T′-phase CuLa₂O₄, +1.6% (100) biaxial strain, out-of-plane dimension fixed / DFT (r2SCAN) / computed E_gap 0.0 eV
YBa₄SbS₈ (Cmmm) / GW (G₀W₀@HSE06) / computed smallest valence-to-conduction band gap at the same k-point 2.035 eV
CdSiO3 (P21/c), -1% uniaxial strain along [010] / PET-OMat-S+D3(BJ) (machine-learned potential) / average volume per atom 13 Å³/atom; vs measured: unstrained CdSiO3 (P21/c): volume 12.62 Å³/atom (293 K, diffraction)
barium lead manganese oxide (Ba₂PbMnO₆) (P-3m1), up-up-down spin configuration / SCAN0 / maximum site-projected spin moment 2.960 μB
TiMn2In (P4/mmm), on the lattice of TiMn2Al / DFT-PBEsol (remark: doubtful) / DOS near EF (about ±0.2 eV) 0.579 states/eV per atom / mean Fermi speed 2.425 10⁵ m/s / degree of spin polarisation around EF -45.19 % / maximum site-projected spin moment 1.721 μB / spin-orbit-induced magnetic anisotropy energy (positive for an easy axis) 0.046 meV/atom / volumetric magnetocrystalline anisotropy Kmc (positive for easy axis, negative for easy plane) 0.578 MJ/m³
BiAsO4 (I41/a) / hybrid DFT (HSE06) / mass per unit volume 7.606 g/cc / avg. NN distance rNN 1.822 Å / lattice parameter a 5.100 Å / c lattice constant 11.68 Å / average distance from the As site to its 4 nearest neighbors 1.703 Å; vs measured: density 7.64 g/cm³ (tetrarooseveltite, scheelite type, from X-ray cell), a = 5.08, c = 11.7 Å (tetragonal)
aluminum gallium tin sulfide (AlGa₃Sn₄S₄) (Pm), at p = 3 GPa / rVV10 (remark: doubtful: the cells may differ in a second way, such as a distortion that only some of them made, so their differences needn't come from the stated change) / DOS near EF (about ±0.4 eV) 0.294 states/eV per atom
ordered Sn₁.₅Si₁.₅N₄ (R3) / PET-OMat-S (machine-learned potential) / average volume per atom 12 Å³/atom
cerium gold germanide (CeAuGe) (P6₃mc), -2.4% (11-20) biaxial strain, out-of-plane dimension fixed / DFT-PBEsol (remark: doubtful) / E_strain 18.08 meV/atom
HfNb3Pt8 (Immm) / vdW-DF / computed E_gap 0.0 eV
Ti4Ru5Al (P4/mmm), +1.2% uniaxial strain along [100] / DFT-PBEsol / average volume per atom 14 Å³/atom
SrTiH4 (R-3m) / DFT (r2SCAN) / average volume per atom 11 Å³/atom
tetragonal NbYO₄ / MACE-MPA-0 (machine-learned potential) / average volume per atom 13 Å³/atom; vs measured: NbYO4 (C2/c): volume 12.36 Å³/atom (diffraction)
β-cristobalite SiO₂ (I-42d), +2.4% (100) biaxial strain / DFT (r2SCAN) / computed E_gap 6.3 eV; vs measured: unstrained SiO2 (phase not stated): band gap 9.0 eV (300 K)
intermetallic Fe₂Pt₇ (P-31m), uniaxially strained by +1.5% along [0001] / MACE-MPA-0 (machine-learned potential) / E_strain 2.789 meV/atom / uniaxial stress σ (positive in tension) 3.934 GPa
intermetallic MnAg₅ (Amm2) / PET-OMat-S (machine-learned potential) (remark: not the ground state) / average volume per atom 17 Å³/atom